Calculated properties

[GGA-PBEsol] Pd₃Ni₁₃ [No. 187], at p = 2.5 GPa: net magnetic moment μ = 0.56 μ_B/atom
[PET-OMat-S (machine-learned potential)] Pt₆Cu₃AlIn₂ [No. 12]: Hill-averaged shear modulus GH = 62.14 GPa, Hill-averaged Young's modulus = 166.5 GPa, Voigt-Reuss-Hill Poisson ratio ν_VRH = 0.340, polycrystalline longitudinal sound velocity = 4.181 km s⁻¹, polycrystalline transverse sound velocity = 2.059 km s⁻¹, Debye temperature derived from elastic moduli = 277.4 K
[TM] TaNb₂Si₂ [No. 127], ε_biax = -0.8% in the (110) plane: calculated energy band gap = 0.00 eV
[HSE] Ti₃Ru₃GeSi₂ [No. 189]: calculated energy band gap = 0.00 eV
[HSE] Hf₃Ta₂WN₆ [No. 156] (remark: doubtful: it includes the strain energy of another functional's geometry): enthalpy of formation = -1.29 eV per atom
[GGA-PBEsol] HfSeBr2 [R3m] (remark: doubtful: it relaxed to a cell whose proportions differ from the given one's by over 8%): calculated direct gap Eg,dir = 1.842 eV
[PBEsol+DMFT] MgMnPd₂ [No. 166]: long-time d-shell moment in the paramagnet (maximum over sites) = 3.859 μB, largest equal-time local magnetic moment of any d shell = 3.934 μB
[PET-OMat-S (machine-learned potential)] Nb2TaC2 [C2/c]: volume = 13.3 Å³ per atom
[PET-OMat-S (machine-learned potential)] WNi7 [P-6m2], +3% uniaxial strain along [1-100]: volume = 11.5 Å³ per atom
[rigid-ion Morse (force field)] orthorhombic tridymite (SiO2) [C2221]: volume = 15.2 Å³ per atom; vs experiment: volume = 15.08 Å³/atom (diffraction)
[GGA-PBEsol] BaYCuNiO5 [P4mm]: enthalpy of formation = -2.07 eV per atom
[DFT-LDA] Ag₂Ga₂STe₃ [No. 1], ordered, space group P1, 67% unlike pairs (remark: doubtful: it includes the strain energy of another functional's geometry): energy relative to the ordered C2 structure = -0.068 meV per atom
[r²SCAN+rVV10] Ru₄PtNi [No. 6]: calculated energy band gap = 0.00 eV
[PBEsol+DMFT] BaSrRu2O6 [Imm2], +0.75% uniaxial strain along [001]: calculated energy band gap = 0.00 eV
[HSEsol] P₄Se₂S₃ [No. 15], lattice fixed to that of As₄Se₂S₃: calculated energy band gap = 1.32 eV
[r²SCAN] NaHS [P21/m]: Hill-averaged shear modulus GH = 11.03 GPa, Hill-averaged Young's modulus = 28.52 GPa, Voigt-Reuss-Hill Poisson ratio ν_VRH = 0.293, polycrystalline longitudinal sound velocity = 4.539 km s⁻¹, polycrystalline transverse sound velocity = 2.456 km s⁻¹
[AK13] CrGaB2O6 [R-3], +1.5% uniaxial strain along [0001] (remark: doubtful): effective mass of electrons = 4.60 m₀
[HSE] MoPtSe₂Te₂ [No. 164] (remark: doubtful: it includes the strain energy of another functional's geometry): enthalpy of formation = -0.27 eV per atom
[GGA-PBEsol] W₄Fe [No. 87]: volume = 14.9 Å³ per atom
[HISS] YIr2GeP [I4mm]: volume = 16.1 Å³ per atom
[SevenNet-l3i5 (machine-learned potential)] LuAlH₄F₂ [No. 139]: enthalpy of formation = -1.39 eV per atom
[MACE-MPA-0 (machine-learned potential)] NpCuSbO [No. 129] (remark: without LO-TO splitting): highest-frequency Γ mode without LO–TO splitting = 382 cm-1
[r²SCAN+D3(BJ)] TiPtSe₄ [No. 164]: volume = 21.8 Å³ per atom
[vdW-DF-cx] NbOBrI₂ [No. 12], at p = 1 GPa: volume = 26.8 Å³ per atom